First-principles data

Ca3NP (P63/mmc); r2SCAN50; volume per atom 21 Å³/atom; vs lab value: Ca3NP (Pm-3m): volume = 21.16 Å³/atom (diffraction)
LaRh2Pt3 (#65); r²SCAN; formation energy -0.7 eV per atom
FeC2N2S2 (C2/m); r2SCAN+rVV10+SOC (remark: not the ground state); maximum local spin moment 3.526 Bohr magnetons; highest atom-resolved orbital moment mL in absolute value 0.026 Bohr magnetons; vs lab value: ordered moment = 4.95 μB (for Fe, 10 K, neutron powder diffraction)
Ca5SeS3Te (#8); GGA-PBEsol; static dielectric constant κ 13
Sr4ZnMg (#123); HSE12s; c33 23.09 GPa; c44 12.08 GPa; polycrystalline Poisson's ratio ν (Hill average) 0.245; longitudinal acoustic velocity (polycrystalline average) 3.191 km s⁻¹; polycrystalline shear wave velocity 1.855 km s⁻¹; elastic-constant Debye temperature TD 177.1 K
Mg2Zn2SSe3 (#156), under uniaxial strain of +1% in the [11-20] direction; r2SCAN+D3(BJ)-ATM; volume per atom 23 Å³/atom
Sc2InGaN4 (#38); r²SCAN; static dielectric constant κ 12
beta-tin; LDA; calculated bandgap 0.0 eV; vs lab value: band gap = 0 eV (a metal, no gap)